CuAu-ordered In0.5Ga0.5P [P-4m2, #115], +3% equibiaxial strain in (001) / PET-OMat-S (machine-learned potential) / V/N: 24.3 Å³/atom
Pd2GeSi [C222] / PBEsol / V/N: 15.1 Å³/atom
Zn2Mg5O7 [Immm, #71] / r2SCAN / V/N: 9.4 Å³/atom
ordered Ta0.5Nb0.5As [Imm2, #44], +1.6% equibiaxial strain in (100) / MACE-MPA-0+D3(BJ) (machine-learned potential) / V/N: 17.3 Å³/atom
TiAlSnLaO6 [F-43m, #216], [111] axis strained uniaxially by +2% / SCAN / V/N: 11.6 Å³/atom
iridium(IV) oxide [Pa-3, #205], +2% equibiaxial strain in (111) / PW91 / V/N: 10.2 Å³/atom; vs lab value: unstrained IrO2 (P42/mnm): volume 10.68 Å³/atom (diffraction)
α-cristobalite SiO2 [P41212] / non-SCC DFTB (tight binding) / V/N: 13.5 Å³/atom; vs lab value: volume 14.11 Å³/atom (10 K, diffraction)
ordered Hf0.5Ti0.5O2 [C2/m, #12] / PET-OMAD-S (machine-learned potential) / V/N: 12.5 Å³/atom